SCAN+rVV10 predicts that Ni₃Fe intermetallic [P6₃/mmc] has a theoretical band gap E_g of 0.0 eV.
DFT-PBEsol gives Si₈C₂Sn₅Ge [I4̄2m] a theoretical band gap E_g of 0.0 eV.
TM predicts that WAlGe (tungsten aluminum germanide) [I4mm] has a theoretical band gap E_g of 0.0 eV.
LDA (VWN) predicts that a sheet of BiSF [Pnma] (3 layers) has a theoretical band gap E_g of 1.7 eV.
DFT-HSE06 gives BaPbIn4O8 [P2/m] a theoretical band gap E_g of 0.9 eV.
OFR2 predicts that delta-TiCu has a theoretical band gap E_g of 0.0 eV.
DFT-HSE06 gives Sr₂MgBiP (strontium magnesium bismuth phosphide) [Cmc2₁] a theoretical band gap E_g of 1.0 eV.
DFT-HSE06 gives a (0 0 1)-oriented surface of NiCu₈ intermetallic [I4/mmm] (7.1 Å film) a theoretical band gap E_g of 0.0 eV.
DFT-HSE06 gives a (1 0 0)-oriented surface of LaIrRhSb₂ (lanthanum iridium rhodium antimonide) [P4/nmm] (9.1 Å film) a theoretical band gap E_g of 0.0 eV.
DFT-HSE06 predicts that MoCoRhCu intermetallic [I4̄m2] has a theoretical band gap E_g of 0.0 eV.
DFT-HSE06 predicts that the (100) surface of Nb2Ni [I4/mcm] (12.3 Å film) has a theoretical band gap E_g of 0.0 eV.
DFT-PBEsol gives Ni₄Pt₄Cu intermetallic [I4/mmm] a theoretical band gap E_g of 0.0 eV.
DFT-r2SCAN gives MnFe₃ intermetallic [P6₃/mmc] a theoretical band gap E_g of 0.0 eV.
DFT-r2SCAN predicts that the (010) surface of Na2CrF4 [P21/c] (14.0 Å film) has a theoretical band gap E_g of 1.8 eV.
DFT-HSE06 gives a slab model of the (010) surface of Sc₃Ta₂NbC₆ (scandium tantalum niobium carbide) (about 14 Å thick ({11-20} on the underlying hexagonal axes), with Hf for the outermost Sc) a theoretical band gap E_g of 0.0 eV.
HISS predicts that a (1 1 0)-oriented surface of RbKNaSb (rubidium potassium sodium antimonide) [F4̄3m] (5.8 Å film) has a theoretical band gap E_g of 0.6 eV.
SG4 predicts that Nb₄NiInC₂ (niobium nickel indium carbide) [P6̄m2] has a theoretical band gap E_g of 0.0 eV.
PBEsol+D3(BJ) gives ZnSiO₃ (zinc metasilicate) [R3m] a theoretical band gap E_g of 2.2 eV.
DFT-HSE06 gives Cd₃Zn₂Se₂Te₃(0 1 0) surface [Imm2] (8.7 Å film) a theoretical band gap E_g of 2.0 eV.
DFT-r2SCAN predicts that a (112̄0)-oriented surface of YInSnBr₆ (yttrium indium tin bromide) [P312] (11.1 Å film) has a theoretical band gap E_g of 3.2 eV.
DFT-HSE06 gives InGaP₂ (indium gallium phosphide) [Cm] a theoretical band gap E_g of 1.8 eV. Measurements on InGaP2 (phase not stated) find a band gap of 1.83 eV (p-type).
DFT-HSE06 gives InAlGa₃BP₆ [Cm] a theoretical band gap E_g of 1.5 eV.
HSE12 predicts that NbNiB2 [Pnma] has a theoretical band gap E_g of 0.0 eV.
PBEsol+D3 predicts that the (100) surface of Cs4Cl3Br [I4/mmm] (10.5 Å film) has a theoretical band gap E_g of 4.3 eV.
HISS gives a (0 0 1)-oriented surface of Y₃Pt intermetallic [Pnma] (6.4 Å film) a theoretical band gap E_g of 0.0 eV.
DFT-PBEsol predicts that a (0 1 0)-oriented surface of BeZnSe₂ (beryllium zinc selenide) [Pmc2₁] (19.8 Å film) has a theoretical band gap E_g of 2.3 eV.
DFT-PBEsol gives the (010) surface of Al5P4As [Cm] (5.8 Å film) a theoretical band gap E_g of 0.3 eV.
DFT-HSE06 predicts that L12 TiIr₃(3 1 1) surface (6.9 Å film) has a theoretical band gap E_g of 0.0 eV.
HISS gives a (1 0 1)-oriented surface of Hf₂TiGe₂ (hafnium titanium germanide) [P4/mbm] (9.8 Å film) a theoretical band gap E_g of 0.0 eV.
r2SCAN+SOC predicts that a (112̄0)-oriented surface of BaSrPtGe (barium strontium platinum germanide) [R3m] (8.8 Å film) has a theoretical band gap E_g of 0.0 eV.
MS-PBEl predicts that hexagonal close-packed barium(0001) surface (10.7 Å film) has a theoretical band gap E_g of 0.0 eV. As measured, bulk Ba (Im-3m) has a band gap of 0 eV (a metal, no gap).
DFT-HSE06 gives AgSnCl₃ (silver tin chloride) [R3̄] a theoretical band gap E_g of 3.8 eV.